First-principles data

BLYP+D3 predicts that chalcopyrite-type zinc tin antimonide (under uniaxial strain of -0.8% in the [001] direction) (remark: doubtful: the differences between the cells may be largely numerical noise or rounding; without LO-TO splitting) has a highest-frequency Γ mode without LO–TO splitting of 189 cm⁻¹.
r²SCAN predicts that Mg₃SeTe₂ (Imm2) (+1.5% isotropic strain within the (010) plane) (remark: without LO-TO splitting) has a highest-frequency Γ mode without LO–TO splitting of 280 cm⁻¹.
MACE-MPA-0 (machine-learned potential) predicts that CeRhHg₂In₃ (P4̄m2) (remark: without LO-TO splitting) has a highest-frequency Γ mode without LO–TO splitting of 167 cm⁻¹.
GGA-PBE gives cesium fluorosilicate (Fm3̄m) (remark: without LO-TO splitting) a highest-frequency Γ mode without LO–TO splitting of 678 cm⁻¹. Experimentally, it has a highest zone-centre phonon of 723 cm⁻¹ (powder, infrared absorption in Nujol mull).
MACE-MPA-0 (machine-learned potential) gives LiLaCdP₂ (Pmmm) (remark: without LO-TO splitting) a highest-frequency Γ mode without LO–TO splitting of 333 cm⁻¹.
GGA-PBE predicts that rutile hafnia (under 6 GPa pressure) (remark: without LO-TO splitting) has a highest-frequency Γ mode without LO–TO splitting of 810 cm⁻¹. Experimentally, HfO2 (P21/c) at ambient pressure has a highest zone-centre phonon of 773 cm⁻¹ (Raman scattering).
r2SCAN+D3(BJ) predicts that BaSrTi2O6 (P4mm) (-1.2% uniaxial strain along [100]) (remark: without LO-TO splitting) has a highest-frequency Γ mode without LO–TO splitting of 777 cm⁻¹.
PET-MAD-S 1.6 (machine-learned potential) predicts that δ-niobium mononitride (remark: without LO-TO splitting) has a highest-frequency Γ mode without LO–TO splitting of 374 cm⁻¹.
PW91 gives Sr3In (Fm-3m) (remark: without LO-TO splitting) a highest-frequency Γ mode without LO–TO splitting of 115 cm⁻¹.
revPBE gives InGaSb2 (P3m1) (remark: without LO-TO splitting) a highest-frequency Γ mode without LO–TO splitting of 196 cm⁻¹.
MACE-MPA-0 (machine-learned potential) gives Pb3ZnS2Te2 (P4/mmm) (remark: without LO-TO splitting) a highest-frequency Γ mode without LO–TO splitting of 153 cm⁻¹.
GGA-PBEsol gives aluminum antimonide (F4̄3m) (remark: without LO-TO splitting) a highest-frequency Γ mode without LO–TO splitting of 312 cm⁻¹. When it is measured, the highest zone-centre phonon is 319 cm⁻¹ (infrared reststrahlen reflectivity).